First-principles data

Formula; Space group; System; Functional; Remark; Result; experiment
InTe; P-6m2; -; PBE+D3(BJ); -; V/N 35.2 A^3/atom; InTe (Fm-3m): volume 29.22 Å³/atom (diffraction)
sodium bismuth niobium oxide (NaBi2NbO6); No. 99; -; DFT-LDA; -; computed direct band gap 1.180 eV; -
CsKTeCl6; F-43m; +3% biaxial strain in the (111) plane; r2SCAN+D3(BJ); -; directional harmonic mean hole mass ⟨1/m_h*⟩⁻¹ 2.518 m0; -
Cl2 Cs1 I1; No. 166; -; DFT-LDA; -; "a-axis lattice constant 6.017 angstrom; unit-cell edge length c 12.03 angstrom; ρ_calc 4.370 g cm⁻³; average nearest-neighbor distance 2.766 angstrom"; a = 6.328, c = 12.216 Å (CsCl2I type, 299 K), density 3.86 g/cm³
O6 Si1 Sn1 Zn2; No. 146; ε_biax = +1.2% in the (0001) plane; PET-MAD-S 1.6 (machine-learned potential); -; V/N 10.3 A^3/atom; -
FePtNiGa intermetallic; No. 216; -; MACE-MPA-0 (machine-learned potential); -; lowest zone-center optical phonon frequency (negative if imaginary) 107.3 cm⁻¹; -
sodium aluminum germanide (NaAlGe); No. 216; -; DFT-LDA; without LO-TO splitting; ω_max(Γ) 274 cm⁻¹; -
KScNb2O6; P4/mmm; -; r2SCAN meta-GGA; -; formation enthalpy -2.69 eV/atom; -